Simulation summary

compound	symmetry	case	theory	remark	theoretical minimum direct band gap [eV]	experiment
HfZr2SnS8	Cm	sheet, 1 layer	r²SCAN+D3(BJ)	-	1.641	-
MgS	P63mc	(10-10) surface, 3.5 Å film	PBE0@PBE	-	5.357	-
Al₂InSrSb(112̄0)	P3m1	4.5 Å film	PBE	-	0.730	-
Bi4Sb2Te9	C2/m	sheet, 1 layer	rVV10	-	1.038	-
rutile GeO2	P42/mnm	(001) surface, 11.6 Å film	r²SCAN	-	1.274	bulk GeO2 (rutile, P42/mnm): band gap = 4.68 eV (10 K, optical absorption)
orthorhombic tridymite (SiO₂)	C222₁	(110) face, 4.4 Å film	HSE06	-	7.262	bulk SiO2 (P42/mnm): optical gap = 8.75 eV (single crystal, 290 K, optical absorption threshold)
α-SnO	P4/nmm	2D form, 3 layers	LDA (VWN)	-	1.876	bulk SnO (P4/nmm): smallest direct gap = 2.27 eV
SnCdO₃(001)	C2/m	7.0 Å film	HSE06@PBE	-	2.780	bulk SnCdO3 (Pnma): band gap = 3.0 eV (powder)
ZnBeSe₂(110)	I4̄2d	7.8 Å film	HSE06@PBE	-	3.589	-
1T-SnSSe	-	-	HSE06	-	2.076	-
NaAg2SbS4	I-42m	(100) surface, 6.1 Å film	LDA	-	1.338	-
Ag₂Na₃Cl₅	Immm	-	PBE	-	2.119	-
As₂Se₃	C2/m	2D form, 2 layers	GLLB-SC	-	1.392	bulk As2Se3 (phase not stated): smallest direct gap = 2.0 eV (single crystal, 300 K, optical absorption)
sphalerite ZnSe(110)	-	6.0 Å film	HSE06@PBE	-	2.921	bulk ZnSe (zincblende, F-43m): band gap = 2.7 eV (298 K)
MgCdSe2	I-42d	(110) surface, 6.4 Å film	PBE+D3(BJ)	-	2.294	-
3C-SiC(110)	F4̄3m	6.2 Å film, hydrogen-capped	HSE06	-	3.441	bulk SiC (3C, F-43m): smallest direct gap = 6.0 eV (298 K)
ZnMgSe₂(112̄0)	P3m1	6.1 Å film	PBE	-	2.513	-
CuPt-ordered In₂PAs(112̄0)	R3m	4.2 Å film	HSE06	-	2.418	-
rock salt MgO(001)	-	6.3 Å film	HSE03	-	4.598	bulk MgO (rock salt, Fm-3m): band gap = 7.7 eV
wurtzite BN(112̄0)	-	11.5 Å film	PBE	-	4.304	BN (hexagonal layered, P63/mmc): smallest direct gap = 6.36 eV (film, 300 K, photocurrent excitation spectroscopy)
HfSSe	P-3m1	sheet, 4 layers	LDA	-	1.369	-
GeS₂-II(110)	-	5.9 Å film	rev-vdW-DF2	-	1.968	-
Na₂BrCl(110)	P4/mmm	5.8 Å film	PBEsol	-	4.719	-
Al₂Ga₃AsSb₄	Imm2	-	rSCAN	-	0.630	-
NaLiH4N2	Fdd2	-	PBEsol	-	2.182	-
AgInCl4	C2/m	sheet, 2 layers	LDA	-	1.722	-
Al₂AsSb(112̄0)	R3m	6.3 Å film	PBEsol	doubtful: the gap is so narrow that the bands may be crossed or inverted	0.125	-
bridgmanite (MgSiO₃)	Pnma	(001) face, 9.5 Å film	r²SCAN	-	4.319	bulk MgSiO3 (enstatite, Pbca): band gap = 8.8 eV (300 K, normal-incidence specular reflectance)
CdPbSSe(112̄0)	R3m	4.2 Å film	HSE06	-	2.509	-
orthorhombic GaLaO₃(100)	Pnma	5.5 Å film	PBEsol	-	2.895	bulk GaLaO3 (Pnma): band gap = 4.4 eV
HfTiO4	C2/m	(001) surface, 12.9 Å film	r²SCAN	-	3.673	-
TaLaO₄(010)	Cmc2₁	22.0 Å film	PBEsol	-	3.341	-